DFT results

| Crystal | Space group | Case | Theory | Remark | Result | lab value |
|---|---|---|---|---|---|---|
| CsRbSF6 | P3m1 | - | r2SCAN | doubtful | mean electron effective mass 1.13 m_e | - |
| BaAg4La | F-43m | - | HSE06 | - | density of states within about 0.2 eV of the Fermi level 0.680 states/eV per atom | - |
| ordered CsPbBr1.5Cl1.5 | Cm | - | SOGGA | - | formation energy -1.45 eV/atom | - |
| YBS3 | C2/m | +2.25% biaxial strain in the (001) plane | HSE06 | - | calculated smallest direct gap 2.478 eV; energy relative to the unstrained cell 7.951 meV/atom; mean in-plane stress, positive in tension 3.116 GPa | - |
| Zn2CaP2 | P-3m1 | +1.5% biaxial strain in the (0001) plane | PET-OMat-S (machine-learned potential) | - | mean lattice thermal conductivity at 300 K 4.478 W/(m K); lattice thermal conductivity across the c axis at 300 K 4.857 W/(m K); lattice thermal conductivity along the c axis at 300 K 3.719 W/(m K); mean lattice thermal conductivity at 300 K with a single isotope of each element 4.589 W/(m K) | unstrained Zn2CaP2 (P-3m1): thermal conductivity = 3.3 W/(m K) (295 K, experimental lattice thermal conductivity) |
| SnSc4O8 | C2/m | - | r²SCAN+D3(BJ) | doubtful: it includes the strain energy of another functional's geometry | formation energy -3.35 eV/atom | - |
| AuTa4SiC2 | P-6m2 | - | PET-MAD-S 1.6 (machine-learned potential) | - | volume 14.1 Å³/atom | - |
| Zr4InGa | I422 | - | r2SCAN | - | resistivity from phonons at 300 K (in the basal plane) 57.60 μΩ cm; resistivity from phonons at 300 K (along c) 27.86 μΩ cm; electron-phonon coupling constant λ 0.516; electrons' mean free path at 300 K 3.490 nm | - |
| AlAuFeTa | F-43m | - | PBEsol | not the ground state | largest spin moment on one atom 1.679 μB | - |
| MoW2NbC4 | Cmm2 | - | PBEsol | - | volume 10.5 Å³/atom | - |
| ordered Zr3.5Ti0.5CN | Imm2 | - | r2SCAN | - | volume 16.2 Å³/atom | - |
| NaZrPO5 | C2/c | - | RS-DDH | - | calculated smallest direct gap 7.243 eV | - |
| Cu2CaS2 | P-3m1 | - | r²SCAN-L | - | calculated band gap 1.36 eV | - |
| Sn3S4Se2 | C2/m | - | r²SCAN+D3(BJ) | - | calculated band gap 1.20 eV | - |
| gurimite (barium orthovanadate) | - | +1.5% uniaxial strain along [1-100], other dimensions held | PET-OMAD-S (machine-learned potential) | - | energy relative to the unstrained cell 1.099 meV/atom; uniaxial stress, positive in tension 1.500 GPa | - |
| InGa2AlAs4 | Pmm2 | -0.8% biaxial strain in the (001) plane | PBEsol | without LO-TO splitting | highest zone-center phonon frequency 370 cm-1 | - |